formula & space group & case & theory & result & measured \\
\hline
Co$_{2}$Pt$_{5}$Ni$_{3}$ & C2/m & (001) plane strained biaxially by +1.6% & DFT (PBEsol) & lattice constant a 8.276 Å; lattice constant b 3.841 Å; lattice constant c 8.251 Å; density 16.08 g/cm³; mean distance to the nearest neighbour 2.586 Å; shortest distance from Pt to its first shell of neighbours 2.583 Å & - \\
TaNb2Si2 & P4/mbm & - & DFT (r2SCAN) & lattice constant a 6.707 Å; lattice constant c 3.503 Å; density 8.914 g/cm³; mean distance to the nearest neighbour 2.531 Å; shortest distance from Si to its first shell of neighbours 2.419 Å; longest distance from Si to its first shell of neighbours 2.680 Å & - \\
In$_{2}$TeS & Ima2 & (001) plane strained biaxially by -1.2% & DFT (r2SCAN) & lattice constant a 6.769 Å; lattice constant b 8.278 Å; lattice constant c 8.418 Å; density 5.482 g/cm³; mean distance to the nearest neighbour 2.797 Å; shortest distance from In to its first shell of neighbours 2.490 Å & - \\
H$_{2}$V$_{2}$O$_{5}$ & C2/m & (001) plane strained biaxially by +2.4% & DFT (r2SCAN) & lattice constant a 12.27 Å; lattice constant b 2.946 Å; lattice constant c 4.857 Å; density 3.480 g/cm³; mean distance to the nearest neighbour 1.392 Å; shortest distance from O to its first shell of neighbours 1.011 Å & H2V2O5 (C2/m): a = 12.208, b = 2.997, c = 4.84 Å (nanostructure, powder X-ray diffraction, on the paper's own axes) \\